With DFT-r2SCAN, we obtain for PbSi7C8 (space group F-43m, No. 216) a harmonic mean of the directional hole effective masses of 0.771 mₑ.
With r2SCAN+D3(BJ), we obtain for h-gallium(II) telluride (uniaxial strain ∥ [1-100]: -2.4%) a volume of 30 Å^3/atom. Experiment gives unstrained GaTe (C2/m) a volume of 29.94 Å³/atom (diffraction).
Calculations on Na2SiSeO6 (space group R3, No. 146) (+1.5% equibiaxial strain in (11-20)) with r2SCAN0 yield a calculated minimum direct energy gap of 6.609 eV, an E(ε) − E(0) of 3.371 meV atom⁻¹ and an average in-plane stress (tensile positive) of 3.420 GPa.
Calculations on FeMn3Hf2 (space group R-3m, No. 166) (uniaxial strain ∥ [0001]: +1%) with vdW-DF-cx yield a magnetic moment of 0.5 Bohr magnetons per atom.
Calculations on germanium(IV) sulfide (GeS2) (space group I-42d, No. 122) with DFT-HSE06 yield a volume of 25 Å^3/atom. When GeS2 (I-42d) is measured, the volume is 22.88 Å³/atom (diffraction).
With DFT-PBEsol, we obtain for Ru2W3Ta2 (space group R-3m, No. 166) an incompressibility of 289 GPa.
With DFT-PBEsol, we obtain for CdAg2SiSe3Te (space group Cm, No. 8) (+3% equibiaxial strain in (100)) a calculated minimum direct energy gap of 0.267 eV.
With PET-MAD-S 1.6 (machine-learned potential), we obtain for RbCsGeCl4 (space group I4mm, No. 107) (+2% axial strain along [110] at fixed cross-section) a min. optical phonon freq. at Γ (imag. as negative) of -122.4 cm^-1.
Calculations on KNa2Au3SbP (space group R3m) (-0.8% biaxial strain in the (0001) plane) with DFT-PBEsol yield a min. optical phonon freq. at Γ (imag. as negative) of 41.71 cm^-1.
With DFT-PBEsol, we obtain for MgSr2P2 (space group Cmc21, No. 36) an incompressibility of 47 GPa.
With DFT-r2SCAN, we obtain for In2Al4AsSb5 (space group P3m1) a formation energy per atom of -0.3 eV/atom.
With DFT-HSE06, we obtain for Nb3Ta4 (space group I4/mmm, No. 139) a volume of 18 Å^3/atom.
Calculations on MgIr2Al3 (space group P4/mmm) with MACE-MPA-0 (machine-learned potential) yield a volume of 15 Å^3/atom.
Calculations on Fr3AtI2Br3Cl3 (space group Cm) with DFT-PBEsol yield a direction-averaged optical dielectric constant of 3.829 and a mean long-wavelength refractive index of 1.957.
With MACE-MPA-0 (machine-learned potential), we obtain for MgSnCl6 (space group R-3) (remark: without LO-TO splitting) an ω_max(Γ) of 303 cm^-1.
With HISS, we obtain for La4Se3O4 (space group Amm2, No. 38) (-2.4% equibiaxial strain in (010)) a calculated electronic band gap of 2.1 eV. In experiments on unstrained La4Se3O4 (Amm2), the optical gap is 1.9 eV (roughly, at an unstated temperature, by diffuse reflectance).
With DFT (LDA), we obtain for Ge2In2STe4 (space group P-3m1, No. 164) a volume of 26 Å^3/atom.
With DFT-r2SCAN, we obtain for Co3Ni2Pt (space group P4/mmm, No. 123) a magnetic moment of 1.3 Bohr magnetons per atom.
With r2SCAN+D3(BJ), we obtain for Mo2VS5Se (space group P3m1, No. 156) a ρ_calc of 4.924 g/cm³, an average distance from each atom to its closest neighbor of 2.399 Å, a unit-cell parameter a of 3.194 Å, a c-axis lattice parameter of 18.40 Å and a mean distance d_avg of the 6 nearest atoms from the V site of 2.358 Å.
Calculations on ordered Ba1.5Sr0.5CuO2Se (space group I4mm, No. 107) with SevenNet-0 (machine-learned potential) yield a Voigt–Reuss–Hill shear modulus of 28.50 GPa, an E_VRH of 73.34 GPa, a highest zone-center phonon frequency of the computed cell of 405.4 cm^-1, an alloy formation enthalpy from the P4/mmm parent compounds Ba2CuO2Se and Sr2CuO2Se of 5.889 meV atom⁻¹, a Voigt-Reuss-Hill Poisson ratio ν_VRH of 0.287 and a longitudinal wave velocity of the polycrystalline aggregate of 4.061 km s⁻¹.
Calculations on W2GeC (space group P63/mmc) (on the lattice of Nb2GeC) with DFT-r2SCAN (remark: without LO-TO splitting) yield an ω_max(Γ) of 555 cm^-1.
With optB88-vdW, we obtain for HfZr3Cl8 (space group R3m) a volume of 21 Å^3/atom.
With DFT-HSE06, we obtain for vanadium phosphide (VP) (space group P-6m2, No. 187) (remark: doubtful: the average over energy may be far from the value at the Fermi level itself, and can even change the other way) an electronic density of states near the Fermi level (within about 0.4 eV) of 0.271 states/eV per atom.
Calculations on W2Ti2S7Se (space group P3m1) (+3% biaxial strain in the (0001) plane, other dimensions held) with r2SCAN+D3(BJ) (remark: without LO-TO splitting) yield an ω_max(Γ) of 415 cm^-1.